## Mg2SSe [P3m1], +1% [0001] uniaxial strain
PBEsol results
theoretical lowest direct bandgap: 2.681 eV

## cadmium magnesium oxide CdMg3O4 [Pm]
PBE results
electron effective mass: 0.30 mₑ

## indium chloride InCl3, freestanding sheet, at the lattice parameters of InBr3
rSCAN results
remark: doubtful
directionally averaged hole effective mass (harmonic mean): 5.744 mₑ

## CdSiO3 [C2/m], -1.5% (100) biaxial strain
MACE-MPA-0 (machine-learned potential) results
atomic volume: 12.3 Å³/atom
lab value: unstrained CdSiO3 (P21/c): volume 12.62 Å³/atom (293 K, diffraction)

## HfSiO4 [Ima2], -1% [100] uniaxial strain
SevenNet-0 (machine-learned potential) results
E_strained − E_unstrained: 0.549 meV atom⁻¹
uniaxial stress (tension positive): -0.693 GPa

## titanium bismuth ruthenium oxide TiBiRu2O6 [R3]
LDA (VWN) results
theoretical band gap Eg: 0.00 eV

## RhPt2Ni intermetallic [P3m1]
PET-OMat-S (machine-learned potential) results
isotropic shear modulus μ (Hill approximation): 52.31 GPa
Young's modulus E in the Hill approximation: 145.5 GPa
C11: 354.2 GPa
C12: 167.5 GPa
C13: 158.8 GPa
C33: 320.6 GPa

## CrZn3As2Cl2 [Cmm2], +6.75% shear, axes [010] and [001]
HSEsol results
total magnetic moment per atom: 0.50 μ_B/atom